hexagonal WSe3 (tungsten triselenide) [#191] | PET-OMAD-S (machine-learned potential) | mean atomic volume 31.4 Å³ per atom
B2 MgAg [Pm-3m], -1.5% biaxial strain in the (111) plane | EAM (force field) | mean atomic volume 19.3 Å³ per atom; vs experiment: unstrained MgAg (Pm-3m): volume = 17.64 Å³/atom (diffraction)
trigonal Cd4S2SeTe [#156] | r2SCAN meta-GGA (remark: doubtful: it includes the strain energy of another functional's geometry) | enthalpy of formation -0.70 eV atom⁻¹
AgNiAsBr [R3m], at 1.5 GPa | PBE+SOC | calculated VBM–CBM gap 0.00 eV
zincblende zinc monosulfide, -0.5% uniaxial strain along [110] | WC | mean atomic volume 19.6 Å³ per atom; vs experiment: unstrained ZnS (F-43m): volume = 19.78 Å³/atom (diffraction)
SrInSn [P63/mmc] | DFT (PBEsol) | enthalpy of formation -0.55 eV atom⁻¹
hexagonal LaCu2 [#191] | DFT (PBEsol) | lattice parameter a 4.279 Å | lattice constant c 3.741 Å | density ρ 7.445 g/cc | mean nearest-neighbour distance 2.680 Å; vs experiment: a = 4.345, c = 3.819 Å (diffraction)
monoclinic SiO2 (silicon(IV) oxide) [#5], +1% biaxial strain in the (001) plane | DFT (PBE) | E_strain 1.043 meV per atom | mean in-plane normal stress in the tension-positive convention 1.162 GPa
trigonal ordered WSe1.5Te0.5 [#156] | rev-vdW-DF2 | mean atomic volume 21.7 Å³ per atom
rhombohedral NiAgAl2 [#160], +1.5% biaxial strain in the (0001) plane | DFT (PBE) | density of states within about 0.2 eV of the Fermi energy 0.521 states/eV per atom | mean Fermi velocity ⟨vF⟩ 5.273 10⁵ m/s | mean in-plane normal stress in the tension-positive convention 2.460 GPa
zincblende indium monophosphide, +1.2% biaxial strain in the (110) plane | vdW-DF-cx | E_strain 2.817 meV per atom | mean in-plane normal stress in the tension-positive convention 1.432 GPa
WMoO6 [P4cc], -0.5% biaxial strain in the (100) plane | r2SCAN meta-GGA | mean atomic volume 13.4 Å³ per atom